Computed values

| formula | space group | system | theory | remark | result | experiment |
|---|---|---|---|---|---|---|
| 87R-SiC | R3m | +1.5% uniaxial strain along [1-100] | MS-B86bl | - | calculated band gap 2.1 eV | unstrained SiC (2H, P63mc): band gap = 3.2 eV |
| HfTi7S8 | #187 | - | PBEsol | doubtful: the average over energy may be far from the value at the Fermi level itself, and can even change the other way | density of states within about 0.4 eV of the Fermi level 0.296 states/eV per atom | - |
| CuZrP2 | P4/nmm | at 1.5 GPa | mBEEF | - | calculated band gap 0.0 eV | - |
| ZrRuSi | #189 | +4.5% uniaxial strain along [11-20], other dimensions held | MACE-MPA-0 (machine-learned potential) | - | energy relative to the unstrained cell 30.02 meV/atom; uniaxial stress, positive in tension 12.56 GPa | - |
| Re3Si | #223 | - | PBEsol | - | lowest optical phonon at the zone centre (negative if imaginary) -65.81 cm⁻¹ | - |
| Mg3Zn3S5Se | #1 | +2.4% uniaxial strain along [100] | HSE06 | - | calculated band gap 3.6 eV | - |
| C6H8O2 | #15 | - | r²SCAN+D3(BJ) | doubtful: two programs disagree under rVV10 | lattice constant b 3.807 Å; lattice constant c 15.38 Å | a = 20.01, b = 4.02, c = 15.82 Å (X-ray rotation and precession photographs, on the paper's own axes) |
| Pt6GaGe | #121 | -0.8% biaxial strain in the (001) plane | r2SCAN | - | strain normal to the (001) plane 1.053 % | - |
| ilmenite-type ZnGeO3 | - | - | GW (G0W0@r²SCAN) | - | calculated band gap 4.7 eV | - |
| LiAgBa2Te2F2 | #115 | - | PBEsol | - | volume 24 Å³ per atom | - |
| V4AlGa | #65 | - | r2SCAN | doubtful: two programs disagree under PBEsol | extinction coefficient at 589 nm 2.817 | - |
| NiAs-type AlAs | - | -1% biaxial strain in the (0001) plane | r²SCAN+D3(BJ) | - | volume 18 Å³ per atom | unstrained AlAs (F-43m): volume = 22.67 Å³/atom (diffraction) |
| 1T-VS2 | - | -0.5% biaxial strain in the (10-10) plane | r²SCAN+D3(BJ) | - | lattice constant c 5.750 Å; density 3.818 g/cm³; mean distance to the nearest neighbour 2.332 Å; shortest distance from V to its first shell of neighbours 2.332 Å; longest distance from V to its first shell of neighbours 2.336 Å; strain normal to the (10-10) plane 0.110 % | unstrained VS2 (P-3m1): a = 3.22, c = 5.75 Å |
| chalcopyrite AgAlSe2 | #122 | - | PET-OMat-S (machine-learned potential) | - | volume 25 Å³ per atom | volume = 23.83 Å³/atom (diffraction) |
| ZnBi2O6 | #12 | - | PBEsol | - | density of states within about 0.2 eV of the Fermi level 0.157 states/eV per atom | - |
| Zn4Cd6SeSTe8 | P1 | +1% biaxial strain in the (001) plane | PBEsol | - | hole mass (harmonic mean over directions) 0.168 m_e; energy relative to the unstrained cell 1.022 meV/atom; mean in-plane stress, positive in tension 0.620 GPa | - |
| TaCrIr6 | #123 | - | LDA | doubtful: it includes the strain energy of another functional's geometry | formation energy -0.4 eV per atom | - |
| Cd2AlBiO6 | #146 | - | r2SCAN | - | formation energy -1.7 eV per atom | - |
| Cs2ZnGeSe4 | #125 | - | HSE06 | - | density 4.657 g/cm³; mean distance to the nearest neighbour 2.664 Å; lattice constant a 8.670 Å; lattice constant c 6.828 Å; mean distance from the Cs site to its 10 nearest neighbours 3.675 Å | - |
| monoclinic benzene (C6H6) | - | +1.5% biaxial strain in the (001) plane | HSE06+D3 | doubtful | hole mass (harmonic mean over directions) 2.615 m_e | - |
| C8H6S2 | #14 | +3.6% shear strain between [001] and [010] | PBEsol+D3(BJ) | - | calculated band gap 2.5 eV | - |
| W2Mo3Ni | #47 | - | HSE06 | - | volume 15 Å³ per atom | - |
| Cd7HgSeTe7 | #160 | - | SevenNet-0 (machine-learned potential) | - | volume 36 Å³ per atom | - |
| NiAu2 | Cmmm | Amm2 order | SCAN | doubtful | density of states within about 0.4 eV of the Fermi level 1.038 states/eV per atom | - |